Computed values

| Crystal | Symmetry | Case | Functional | Remark | Result | experiment |
|---|---|---|---|---|---|---|
| ordered MoSSe0.5Te0.5 | P3m1 | - | hybrid DFT (HSE06) | - | computed widest gap near the Fermi level 0.863 eV; computed gap between filled and empty levels 0.863 eV | - |
| YScCl2 | P2/m | nanosheet, 2L | PBE+D3(BJ) | - | mean distance to the nearest neighbour 2.595 Å; height between the outermost atoms 15.35 Å; mean spacing of the layers 9.183 Å | - |
| o-HfO2 | Pca2_1 | (100) facet, 10.4 Å thin film | RPBE | - | computed band gap 4.41 eV | bulk HfO2 (monoclinic, P21/c): band gap = 5.7 eV |
| Ti3WCN | Imm2 | - | DFT-PBE | - | volume 12.9 Å³/atom | - |
| rock-salt BaS | Fm-3m | (110) surface, 20.2 Å film | revPBE+D3 | - | ionization energy 3.15 eV | BaS (cubic, Fm-3m): ionisation energy = 4.9 eV (298 K, photoelectric threshold) |
| ordered Li2CdSi0.5Ge0.5O4 | Pm | neutral vacancy on the Li sublattice (site 1 of 2), 32-atom host supercell | HSEsol | - | computed widest gap near the Fermi level 3.690 eV; computed gap between filled and empty levels 0.164 eV; net spin moment of the cell 1 μB; largest spin moment on one atom 0.382 μB | - |
| SnGeO2 | P4/nmm | neutral Sn-on-Ge antisite, 32-atom cell, from the pure elements | DFT (LDA) | doubtful: it includes the strain energy of another functional's geometry | defect formation energy -0.46 eV | - |
| ScZrGa2Ge2 | Amm2 | (010) facet, 3.9 Å thin film | DFT-PBEsol | - | computed band gap 0.00 eV | - |
| Zr3Ti3NiAl2 | Amm2 | - | DFT (LDA) | - | computed band gap 0.00 eV | - |
| MgZrTiO5 | Amm2 | - | DFT (r2SCAN) | - | energy of formation -3.42 eV/atom | - |
| Pt3CuAl4 | R3 | Sn substituting for Al (next to 1 Cu and 6 Pt), 12.5% Sn | DFT-PBE | - | density of states within about 0.4 eV of the Fermi level 0.261 states/eV per atom | - |
| Nb2CN | P-6m2 | (11-20) facet, 6.0 Å thin film | optB88-vdW | - | density of states within about 0.2 eV of the Fermi level 0.642 states/eV per atom | - |
| GaAl3B2As5P | Cm | - | WC | doubtful: it includes the strain energy of another functional's geometry | energy of formation -0.14 eV/atom | - |
| ordered W0.25Mo0.75S1.5Se0.5 | P-6m2 | neutral vacancy on the Mo sublattice (site 2 of 2), 36-atom host supercell, chemical potentials taken from the elemental phases | DFT-PBE | doubtful: it includes the strain energy of another functional's geometry | defect formation energy 6.55 eV | - |
| Li2CuS2 | P-4m2 | neutral vacancy on the Li sublattice (site 1 of 2), 30-atom supercell, -1.5% in-plane biaxial strain, (001)-oriented in the ordered crystal's frame, pure-element reservoirs | DFT-PBE | - | defect formation energy 3.03 eV | - |
| ordered PtGe0.25Si0.75 | Pm | - | r2SCAN+D3(BJ) | - | density of states within about 0.4 eV of the Fermi level 0.248 states/eV per atom | - |
| YCoGa5 | P4/mmm | neutral vacancy on the Y sublattice, 28-atom host supercell, chemical potentials taken from the elemental phases | PET-OMat-S (machine-learned potential) | - | defect formation energy 2.72 eV | - |
| BaAl4 | I4/mmm | - | DFT-PBE | - | density of states within about 0.4 eV of the Fermi level 0.292 states/eV per atom | - |
| TaReS4 | Pm | - | DFT (LDA) | - | computed band gap 0.54 eV | - |
| hcp Ru | P6_3/mmc | (0001) facet, 10.6 Å thin film | PBE+SOC | - | density of states within about 0.2 eV of the Fermi level 1.139 states/eV per atom | - |
| La2BiO2 | I4/mmm | neutral La vacancy, 25-atom cell | PBE+D3(BJ) | doubtful | density of states within about 0.4 eV of the Fermi level 0.288 states/eV per atom | - |
| ordered W0.5Mo0.5STe | P3m1 | neutral Mo on the W site, 24-atom host supercell | rev-vdW-DF2 | - | mean outward shift of the defect site's first shell of neighbours 0.000 Å; largest shift of a host atom 0.012 Å | - |
| ordered W0.5Mo0.5S2 | P-6m2 | - | r2SCANh | - | computed widest gap near the Fermi level 1.485 eV; computed gap between filled and empty levels 1.485 eV | W0.5Mo0.5S2 (alloy, P63/mmc): band gap = 1.4 eV (photoluminescence at ambient conditions) |
| InGaSe2 | R3m | - | rVV10 | - | volume 28.0 Å³/atom | - |
| ordered TiGa0.5Al0.5 | Pmmm | - | DFT-PBE | - | energy of formation -0.43 eV/atom | - |
| Al4Se3S | P3m1 | Fe substituting for Al (site 2 of 4), 1 in 16 | PBE0 | - | computed gap between filled and empty levels 1.451 eV; largest spin moment on one atom 3.242 μB | - |
| YTeF | P4/nmm | (100) facet, 6.1 Å thin film | DFT (LDA) | - | ionization energy 4.39 eV | - |
| AgCu2Sn | P21/m | (010) surface, 9.0 Å film | PBE+D3(BJ) | - | work function 4.47 eV | - |
| FePdB2 | Pmn2_1 | - | hybrid DFT (HSE06) | - | computed band gap 0.38 eV | - |
| NbTe4 | P4/mcc | (110) facet, 14.0 Å thin film | DFT-PBEsol | - | work function 4.01 eV | - |
| GeO2 | - | (001) film, about 9 Å thick, with Te for the outermost O | DFT (r2SCAN) | - | work function 5.92 eV | - |
| TiNbH4 | R-3m | neutral Nb-on-Ti antisite, 24-atom cell | DFT-PBEsol | - | density of states within about 0.4 eV of the Fermi level 0.357 states/eV per atom | - |